Computed values

* orthorhombic ordered GaAs0.4Sb0.6 in Imm2, (100) surface, 6.3 Å thin film: HSEsol calculated lowest direct band-gap energy E_dir 0.877 eV
* W3VO8 in Cm: PBE (remark: doubtful: it includes the strain energy of another functional's geometry) formation enthalpy -1.9 eV atom⁻¹
* trigonal ordered GaAs0.5Sb0.5 in P3m1, (11-20) surface, 8.3 Å thin film: r2SCAN electron affinity χ 3.8 eV
* tetragonal Mg2 N4 Si1 Sn1 in I-4, (100) surface, 9.5 Å thin film: PET-MAD-S 1.6 (machine-learned potential) γ_surf 3.1 J m⁻²
* cotunnite-type SrH2 in Pnma, (001) surface, 7.2 Å film: HSE06@PBE calculated lowest direct band-gap energy E_dir 4.052 eV
* ZrAs2 in Pnma: PBEsol lattice parameter a 6.768 Å, unit-cell parameter b 3.667 Å, lattice constant c 9.020 Å, mass density 7.152 g/cm³, avg. NN distance rNN 2.711 Å, mean interatomic distance between arsenic and its 7 nearest neighbouring atoms 2.800 Å [measured: a = 6.801, b = 3.689, c = 9.027 Å (diffraction, on the paper's own axes)]
* orthorhombic As2 Ga1 In2 Sb1 in Imm2, (010) surface, 13.1 Å thin film: PBEsol+D3(BJ) electron affinity χ 4.0 eV
* orthorhombic Ge4 Pd3 Pt1 in Cmc21: r2SCAN formation enthalpy -0.5 eV atom⁻¹
* monoclinic Bi1 Ga1 Se8 Ta2 in P2, two-dimensional (2D) nanosheet, 1 layer thick: PBE electron affinity χ 5.2 eV
* monoclinic O6 Pb2 S1 Se1 in Pm: GW (G₀W₀@PBEsol) calculated band gap Eg 4.3 eV
* monoclinic ordered In0.5Sc0.5N in Cm, N(i)^{×}, relative to the pure elements, supercell of 36 atoms: r2SCAN+D3(BJ)-ATM (remark: doubtful: it includes the strain energy of another functional's geometry) defect formation energy 2.6 eV
* tetragonal ordered KI0.5Cl0.5 in P4/mmm: PBEsol mass density 2.651 g/cm³, avg. NN distance rNN 3.352 Å, mean interatomic distance between iodine and its 6 nearest neighbouring atoms 3.352 Å, mean interatomic distance between chlorine and its 6 nearest neighbouring atoms 3.352 Å
* trigonal Ga1 In3 S1 Se3 in P3m1, V(In)^{×} (next to 1 In and 3 Se), relative to the pure elements, supercell of 32 atoms: r2SCAN (remark: doubtful: it includes the strain energy of another functional's geometry) defect formation energy 3.1 eV
* spinel Fe2MnO4 in Fd-3m: r2SCAN (remark: not the ground state; doubtful: it includes the strain energy of another functional's geometry) formation enthalpy -1.6 eV atom⁻¹ [measured: formation enthalpy = -1229 kJ/mol (298 K)]
* HfTaZr6Si8 in Pm: LDA formation enthalpy -0.9 eV atom⁻¹
* orthorhombic As1 Ga1 In2 P2 in Imm2, (010) surface, 12.2 Å thin film: r2SCAN (remark: doubtful: it includes the strain energy of another functional's geometry) γ_surf 0.8 J m⁻²
* tetragonal Ge1 Hf1 O8 Ti1 Zr1 in I-4: SCAN orientationally averaged effective hole mass (harmonic average) 2.108 m₀
* zinc-blende CdTe in F-43m, (110) surface, 18.4 Å film: PBEsol+D3 electron affinity χ 4.1 eV [measured: CdTe (zinc blende, F-43m): electron affinity = 4.3 eV]
* MnP-type NiSi in Pnma, (100) surface, 10.4 Å thin film: PBE avg. NN distance rNN 2.286 Å, vertical distance between the film's topmost and bottommost nuclei 9.459 Å, minimum distance between any two atoms 2.247 Å
* orthorhombic Co1 Pt1 in Pmma: PBEsol (remark: without LO-TO splitting) top zone-centre optical mode 242 1/cm
* FeB-type HfSi, (100) surface, 13.6 Å thin film: WC vacuum work function 2.8 eV
* Sc3InN4 in P21/m, (010) surface, 4.9 Å film: PBE electron affinity χ 3.2 eV
* rhombohedral Li2 Nb1 O6 Ta1 in R3: r2SCAN (remark: doubtful: it includes the strain energy of another functional's geometry) formation enthalpy -2.9 eV atom⁻¹
* AlGaSbBi in I212121: r2SCAN (remark: doubtful: it includes the strain energy of another functional's geometry) formation enthalpy -0.1 eV atom⁻¹